At the a Pourbaix diagram (r²SCAN+U, with tabulated energies of ions and oxides) level, Ni2FeTaO6 (R3) shows a peak proportion of atoms other than oxygen and hydrogen passing into solution or the gas phase in the 0.6 to 1.5 V window at pH 14 of 25 %, a volume of O-bearing solid corrosion products normalised to the parent volume where the parent is least stable in the 0.6 to 1.5 V window at pH 14 of 1.2 and a maximum aqueous decomposition free energy ΔG_pbx between 0.6 and 1.5 V at pH 14 of 0.09 eV per atom.

At the a Pourbaix diagram (r²SCAN+U, with tabulated energies of ions and oxides) level, O3-LiCoO2 shows a peak proportion of atoms other than oxygen and hydrogen passing into solution or the gas phase in the 0.6 to 1.5 V window at pH 14 of 100 %, a volume of O-bearing solid corrosion products normalised to the parent volume where the parent is least stable in the 0.6 to 1.5 V window at pH 14 of 0.0 and a maximum aqueous decomposition free energy ΔG_pbx between 0.6 and 1.5 V at pH 14 of 0.08 eV per atom.

According to a Pourbaix diagram (r²SCAN+rVV10, with tabulated energies of ions and oxides), 2H-BaMnO3 (P6_3/mmc) has a peak proportion of atoms other than oxygen and hydrogen passing into solution or the gas phase in the 0.6 to 1.5 V window at pH 14 of 100 %, a volume of O-bearing solid corrosion products normalised to the parent volume where the parent is least stable in the 0.6 to 1.5 V window at pH 14 of 0.0 and a maximum aqueous decomposition free energy ΔG_pbx between 0.6 and 1.5 V at pH 14 of 0.13 eV per atom.

At the a Pourbaix diagram (r²SCAN+U, with tabulated energies of ions and oxides) level, MgNi3O4 (Pm-3m) shows a peak proportion of atoms other than oxygen and hydrogen passing into solution or the gas phase in the 0.6 to 1.5 V window at pH 14 of 75 %, a volume of O-bearing solid corrosion products normalised to the parent volume where the parent is least stable in the 0.6 to 1.5 V window at pH 14 of 1.5 and a maximum aqueous decomposition free energy ΔG_pbx between 0.6 and 1.5 V at pH 14 of 0.17 eV per atom.